| Crystal | Space group | Case | Theory | Remark | Bulk modulus B [GPa] | experiment |
|---|---|---|---|---|---|---|
| K2TaVO6 | P4/mmm | - | MACE-MPA-0 (machine-learned potential) | - | 175 | - |
| Ag2InGaO4 | P2/m | - | PBEsol | - | 138 | - |
| fcc Ir | Fm-3m | - | PBE | - | 359 | bulk modulus 355 GPa |
| Mg3O2Se | P-3m1 | - | PBE | - | 102 | - |
| FeIrPdNi | Pmmm | - | MACE-MPA-0 (machine-learned potential) | - | 210 | - |
| rock-salt GeS | Fm-3m | - | LDA | - | 76 | GeS (alpha-SnS type, Pnma): bulk modulus 40.7 GPa |
| MnTi2SnO6 | R3 | - | CHGNet 0.3.0 (machine-learned potential) | - | 113 | - |
| LaAg | Pm-3m | - | PBE | - | 51 | bulk modulus 48.9 GPa (270 K, from measured elastic constants) |
| CoNiCu | Imm2 | - | SevenNet-l3i5 (machine-learned potential) | - | 220 | - |
| trigonal Se | P3121 | - | r2SCAN+D3(BJ) | - | 19 | bulk modulus 9.1 GPa (hexagonal, 298 K) |
| AuAl2 | Fm-3m | on the lattice of AuGa2 | PBE | - | 71 | - |
| HfWMo2N4 | P2/m | - | PBE | - | 326 | - |
| TaNbC2 | Imma | - | PET-MAD-S 1.6 (machine-learned potential) | - | 233 | - |
| MgZn4SSe4 | Imm2 | - | PET-MAD-S 1.6+D3(BJ) (machine-learned potential) | - | 63 | - |
| LaMnCu | Imma | - | MACE-MPA-0 (machine-learned potential) | not the ground state | 56 | - |
| HfVN2 | Pmmn | - | PBE | - | 275 | - |
| CdZn2Te3 | P6_3mc | - | Stillinger-Weber (force field) | - | 50 | - |
| AlB5As6 | P-6m2 | - | PBE+D3(BJ) | - | 58 | - |
| RuCoSi2 | P4/mmm | - | PET-OMat-S (machine-learned potential) | - | 223 | - |
| Hf2Zr3Se10 | C2/m | - | SevenNet-l3i5 (machine-learned potential) | doubtful: it relaxed to a cell whose proportions differ from the given one's by over 8% | 83 | - |
| GeSi5 | P3m1 | - | r2SCAN | - | 93 | - |
| wurtzite GaAs | P63mc | - | PET-OMAD-S (machine-learned potential) | - | 65 | GaAs (zincblende, F-43m): bulk modulus 78.9 GPa (low-temperature limit) |
| Ca2SnTeO6 | C2/m | - | SevenNet-l3i5 (machine-learned potential) | - | 134 | - |
| Hf3Ta3Al6C10 | P-3m1 | - | SevenNet-l3i5 (machine-learned potential) | - | 212 | - |